1. Sc-Rh-Au compound ScRhAu2 in No. 123: r2SCAN meta-GGA (remark: doubtful) average Fermi velocity 4.816 10⁵ m/s
2. hcp Cd in P63/mmc, -0.75% uniaxial strain along [11-20]: HSE06 hybrid DFT (remark: doubtful) average Fermi velocity 13.21 10⁵ m/s
3. Si2Al in P4/mmm, on the lattice of Ga2Al: SCAN (remark: doubtful) average Fermi velocity 11.21 10⁵ m/s
4. Ba-Ca-Mg compound BaCa2Mg in No. 225: LDA+SOC (remark: doubtful) average Fermi velocity 2.987 10⁵ m/s
5. L12 AgPt3 in No. 221, +1% uniaxial strain along [110]: optB86b-vdW average Fermi velocity 4.147 10⁵ m/s, strain energy Es 0.811 meV per atom, uniaxial stress (+ tensile, − compressive) 1.621 GPa
6. Au3Al in P4/mmm: r2SCAN+SOC (remark: doubtful) average Fermi velocity 10.95 10⁵ m/s
7. barium strontium palladium silicide (BaSrPdSi) in No. 160: GGA-PBEsol (remark: doubtful) average Fermi velocity 2.822 10⁵ m/s
8. BaSrPdZn in R3m: r2SCAN meta-GGA (remark: doubtful) average Fermi velocity 3.360 10⁵ m/s, ρλ along the c-axis 31.65 10⁻¹⁶ Ω m²
9. Hf-Cu-Zn compound HfCu2Zn in No. 123, on the lattice of HfIr2Zn: HSE06 hybrid DFT (remark: doubtful) average Fermi velocity 4.152 10⁵ m/s
10. gallium germanide (GaGe) in No. 129: GGA-PBEsol (remark: doubtful) average Fermi velocity 11.13 10⁵ m/s
11. Ba-Na-La compound BaNa2La in No. 123: MS1 (remark: doubtful) average Fermi velocity 2.593 10⁵ m/s
12. Pd-In compound Pd3In in No. 221, -0.75% biaxial strain in the (111) plane: HSE06 hybrid DFT average Fermi velocity 5.217 10⁵ m/s, strain energy Es 1.442 meV per atom, avg. in-plane stress (+ = tension) -1.979 GPa
13. Ta-Nb-Pd compound TaNbPd2 in No. 123: HSE06 hybrid DFT (remark: doubtful) average Fermi velocity 5.391 10⁵ m/s
14. indium tin antimonide (InSnSb) in No. 156, -0.75% uniaxial strain along [0001]: HSEsol+SOC (remark: doubtful) average Fermi velocity 10.22 10⁵ m/s
15. hcp Ba in P63/mmc, started as Cmcm: GGA-PBEsol (remark: doubtful) average Fermi velocity 2.540 10⁵ m/s, Poisson's ratio (Voigt–Reuss–Hill average) 0.290, polycrystalline longitudinal sound velocity 1.884 km/s, shear sound speed (polycrystalline) 1.024 km/s, ΘD (elastic) 88.06 K [lab value: Ba (Im-3m): longitudinal speed of sound 2080 m/s (295 K), transverse speed of sound 1.28 km/s, Debye temperature 110 K (low temperature); Ba (bcc, Im-3m): Poisson's ratio 0.28]
16. Mg-La-Al compound MgLaAl2 in No. 123: r2SCAN meta-GGA (remark: doubtful) average Fermi velocity 5.959 10⁵ m/s
17. La-Sc-Zn compound LaScZn2 in No. 225: HSE06 hybrid DFT average Fermi velocity 3.627 10⁵ m/s
18. Ir-Zn-Ga compound Ir2ZnGa in No. 123: LDA (VWN) (remark: doubtful) average Fermi velocity 9.939 10⁵ m/s
19. SrPd in R-3m: HSE06 hybrid DFT (remark: doubtful) average Fermi velocity 3.458 10⁵ m/s
20. Mg2In in I4/mmm: optB88-vdW average Fermi velocity 11.55 10⁵ m/s
21. SrMgAu2 in P4/mmm, on the lattice of CaMgAu2: HSE06 hybrid DFT (remark: doubtful) average Fermi velocity 8.251 10⁵ m/s
22. Sc-In-Au-Al compound ScInAuAl in No. 47: r2SCAN meta-GGA (remark: doubtful) average Fermi velocity 7.297 10⁵ m/s
23. Ag-In-Ga compound Ag2InGa in No. 123: r2SCAN meta-GGA (remark: doubtful) average Fermi velocity 11.64 10⁵ m/s
24. L12 Ni3Ge in No. 221, -3% biaxial strain in the (111) plane: r2SCAN meta-GGA average Fermi velocity 1.624 10⁵ m/s, strain energy Es 28.93 meV per atom, avg. in-plane stress (+ = tension) -14.97 GPa